Computed values

r²SCAN predicts that Ge3Si3N8 (Cc) (at 10 GPa) has an electron band mass of 0.41 m₀.
PBEsol gives Sr2HfTiO6 (Pmm2) (+3% biaxial strain in the (001) plane, other dimensions held) an energy relative to the unstrained structure of 27.26 meV/atom and a mean biaxial stress (tension positive) of 10.77 GPa.
PBE predicts that cubic perovskite SrNbO3 (Pm-3m) (+1.5% biaxial strain in the (110) plane, other dimensions held) has a D(E) averaged from about 0.2 eV below to about 0.2 eV above E$_{F}$ of 0.260 states/eV per atom, an energy relative to the unstrained structure of 6.757 meV/atom and a mean biaxial stress (tension positive) of 5.518 GPa.
PBE+D4 gives Cd$_{2}$SSe (P3m1, no. 156) (under biaxial strain of +1% in the (0001) plane, other dimensions fixed) a calculated lowest direct band-gap energy E$_{dir}$ of 0.581 eV.
As measured, SnO2 (P42/mnm) has a volume of 11.92 Å³/atom (diffraction). LDA gives rutile SnO$_{2}$ (P4$_{2}$/mnm, no. 136) a volume per atom of 12.2 Å3/atom.
CHGNet 0.3.0 (machine-learned potential) gives Cs$_{2}$LiLaCl$_{6}$ (P4/mmm, no. 123) (P4/mmm configuration, 33% heteroatomic pairs) a volume per atom of 37.9 Å3/atom.
r2SCAN+rVV10 predicts that WZ AlAs (under uniaxial strain of +1.5% in the [1$\bar{1}$00] direction) has an energy relative to the unstrained structure of 1.850 meV/atom and an axial stress under uniaxial loading (tensile positive) of 1.775 GPa.
MACE-MPA-0 (machine-learned potential) predicts that MgTiSc2 (Pmm2) (at 8 GPa) has a volume per atom of 19.5 Å3/atom.
HSE06 gives Li$_{7}$Mn$_{4}$CoO$_{12}$ (C2, no. 5) (remark: not the ground state) a largest local spin magnetic moment μ$_{spin}$ of 3.709 μ_B.
PBE gives V6PtSi (Pm-3) (remark: doubtful) a longitudinal wave speed c$_{L}$ in a polycrystal of 6.386 km/s, an isotropic aggregate V$_{S}$ of 3.348 km/s and an elastic Debye temperature θ$_{D}$ of 468.5 K.
SCAN predicts that Al$_{3}$PAs$_{2}$ (I$\bar{4}$m2, no. 119) (under uniaxial strain of +1.2% in the [001] direction) has an energy relative to the unstrained structure of 0.856 meV/atom and an axial stress under uniaxial loading (tensile positive) of 1.050 GPa.
PBEsol predicts that Eu6AgIn (P-6m2) has a volume per atom of 30.5 Å3/atom.
PBE predicts that VNbO$_{4}$ (Pmma, no. 51) has a volume per atom of 17.9 Å3/atom.
PET-OMat-S (machine-learned potential) gives Ni$_{3}$Cu$_{3}$Sn$_{2}$ (Pmm2, no. 25) a formation energy of -0.08 eV per atom.
PBEsol predicts that MnTi$_{2}$SnO$_{6}$ (R3, no. 146) (+1% (0001) biaxial strain) has a largest local spin magnetic moment μ$_{spin}$ of 4.295 μ_B, an energy relative to the unstrained structure of 1.929 meV/atom and a mean biaxial stress (tension positive) of 3.069 GPa.
r2SCAN+rVV10 predicts that TaMoPt$_{2}$Se$_{8}$ (P$\bar{6}$m2, no. 187) has a D(E) averaged from about 0.4 eV below to about 0.4 eV above E$_{F}$ of 0.512 states/eV per atom.
In experiments on ZrN (Fm-3m), the volume is 11.99 Å³/atom (diffraction). PBEsol gives ZrN (P6$_{3}$/mmc, no. 194) a volume per atom of 11.8 Å3/atom.
As measured, unstrained TiO2 (anatase, I41/amd) has a hole mass of 0.8 m_e. PBEsol predicts that anatase TiO$_{2}$ (I4$_{1}$/amd, no. 141) (-1.5% (100) biaxial strain) has a hole conductivity effective mass (directional harmonic mean) of 1.392 m₀, an energy relative to the unstrained structure of 5.128 meV/atom and a mean biaxial stress (tension positive) of -4.905 GPa.
PBE+D3(BJ) predicts that Ga$_{5}$Al$_{3}$Se$_{6}$S$_{2}$ (P3m1, no. 156) (under biaxial strain of +2% in the (0001) plane, other dimensions fixed) has an electron band mass of 0.19 m₀.
r²SCAN predicts that Al3As2Sb (Cm) has a volume per atom of 24.9 Å3/atom.
Measurements on Mg2SiO4 (Fd-3m) find a highest zone-centre phonon of 837 cm⁻¹ (spinel, powder, micro-Raman). PBEsol+D3(BJ) predicts that Mg$_{2}$SiO$_{4}$ (Fd$\bar{3}$m, no. 227) (remark: without LO-TO splitting) has a top zone-centre optical mode of 825 cm-1.
PBE predicts that MnFeCoPd (Amm2, no. 38) has a unit-cell parameter a of 4.180 Å, a cell length b of 5.991 Å, a unit-cell edge length c of 8.475 Å, a density of 8.643 g/cm^3, an average nearest-neighbor distance ⟨d$_{NN}$⟩ of 2.519 Å and a shortest Mn–neighbor distance in the first coordination shell of 2.529 Å.
LDA predicts that MgZn$_{4}$S$_{5}$ (R3m, no. 160) (pressurized to 4 GPa) has a volume per atom of 18.4 Å3/atom.
rev-vdW-DF2 gives NiAuSn$_{6}$Bi$_{2}$ (C2, no. 5) (-1.5% (010) biaxial strain) a D(E) averaged from about 0.2 eV below to about 0.2 eV above E$_{F}$ of 0.441 states/eV per atom.
PBE predicts that InAlN$_{2}$ (R3m, no. 160) has a shear modulus (VRH average) of 74.54 GPa, a VRH-averaged elastic modulus E of 191.9 GPa, an elastic stiffness constant C$_{11}$ of 263.9 GPa, an elastic stiffness constant C$_{12}$ of 92.72 GPa and an elastic stiffness constant C$_{13}$ of 78.80 GPa.
r²SCAN gives NaLi$_{2}$F$_{3}$ (P2/m, no. 10) (remark: doubtful: it includes the strain energy of another functional's geometry) a formation energy of -3.01 eV per atom.
rev-vdW-DF2 gives ZnGe2HfO5 (P3m1) a unit-cell parameter a of 3.210 Å, a unit-cell edge length c of 15.19 Å, a density of 5.747 g/cm^3 and an average nearest-neighbor distance ⟨d$_{NN}$⟩ of 2.025 Å.
PBE predicts that ZrSi3O8 (P2/m) has a shear modulus (VRH average) of 152.3 GPa, a VRH-averaged elastic modulus E of 379.1 GPa, a Voigt-Reuss-Hill Poisson ratio ν$_{VRH}$ of 0.245, a longitudinal wave speed c$_{L}$ in a polycrystal of 9.951 km/s and an isotropic aggregate V$_{S}$ of 5.787 km/s.
PBEsol gives MgCd5S3Se3 (Pm) a volume per atom of 26.1 Å3/atom.
PBE+D3(BJ) gives InGa5Se4S2 (Cm) a unit-cell parameter a of 16.03 Å, a cell length b of 3.766 Å, a unit-cell edge length c of 11.82 Å, a density of 4.786 g/cm^3, an average nearest-neighbor distance ⟨d$_{NN}$⟩ of 2.432 Å and a lattice parameter β (conventional cell) of 124.9 deg.
PBE gives Ni$_{3}$Ga$_{2}$Sb$_{2}$ (C2/m, no. 12) (under uniaxial strain of -1.5% in the [100] direction) a unit-cell parameter a of 12.09 Å, a cell length b of 3.846 Å, a unit-cell edge length c of 5.708 Å, a density of 7.733 g/cm^3, an average nearest-neighbor distance ⟨d$_{NN}$⟩ of 2.436 Å and a shortest Ga–neighbor distance in the first coordination shell of 2.406 Å.
PBEsol predicts that Ba$_{3}$GeSe$_{4}$ (P4/mmm, no. 123) has a bulk modulus B of 42 GPa.